DFT results

C16H18CuN4O12 (space group P-1) | r2SCAN+rVV10 | single-crystal elastic constant C24 -0.5 GPa | single-crystal elastic constant C25 -2.4 GPa | single-crystal elastic constant C26 -2.2 GPa | single-crystal elastic constant C34 -3.3 GPa | single-crystal elastic constant C35 36.6 GPa | single-crystal elastic constant C36 -5.6 GPa
Ir2In2Ga (space group Ibam) | r2SCAN meta-GGA | gallium 4s occupation number per atom 1.0 | occupied Ga 4s band center relative to the Fermi level -7.28 eV | gallium 4p occupation number per atom 2.1 | occupied Ga 4p band center relative to the Fermi level -4.40 eV
C15H15N3O2 (space group P-1) | r2SCAN+rVV10 | volume per atom 8.9 Å^3/atom [observed: volume = 9.46 Å³/atom (120 K, diffraction)]
C10H18CaCl2N2O4 (space group P21/c) | r2SCAN meta-GGA | bandgap (r2SCAN, SOC not included) 5.51 eV
Sc8Zr4In (space group C2/m) | r2SCAN meta-GGA | ⟨q_Bader⟩(Sc) 0.90 e | ⟨q_Bader⟩(Zr) -1.37 e | ⟨q_Bader⟩(In) -1.66 e
MnRu6Al5 (space group Cmmm) | r2SCAN meta-GGA | plasma frequency ω_p 3.91 eV | square root of the mean-square Fermi velocity 3.38 ×10⁵ m/s | bulk resistivity × electron mean free path 12.4 ×10⁻¹⁶ Ω m² | ω_p,min 3.55 eV | ħω_p (max) 4.42 eV | resistivity scaling figure of merit ρλ for the best axis 9.79 ×10⁻¹⁶ Ω m²
RbNaMgP2O7 (space group Pna21) | r2SCAN meta-GGA | ΔE(VB1–VB2) 0.00 eV
Ca4Cd3In (space group I4/mmm) | r2SCAN meta-GGA | In quadrupolar coupling magnitude 40.1 MHz | position of the highest-frequency peak in the indium NQR spectrum 6.68 MHz